With PBEsol, we obtain for ordered Sc0.75In0.25N (Fmmm) a calculated band gap Eg of 0.65 eV.
Measurements on unstrained SiO2 (amorphous) find a band gap of 8.9 eV (approximate). Calculations on alpha-cristobalite silicon dioxide (-0.75% (001) biaxial strain) with PBEsol yield a calculated band gap Eg of 5.58 eV.
When InP (P63mc) is measured, the band gap is 1.42 eV (nanostructure, 300 K, photoluminescence). With PBE, we obtain for wurtzite InP (P63mc) a calculated band gap Eg of 0.72 eV.
Experimentally, HfO2 (P21/c) has a band gap of 5.7 eV (monoclinic). Calculations on monoclinic hafnia with PBE yield a calculated band gap Eg of 4.18 eV.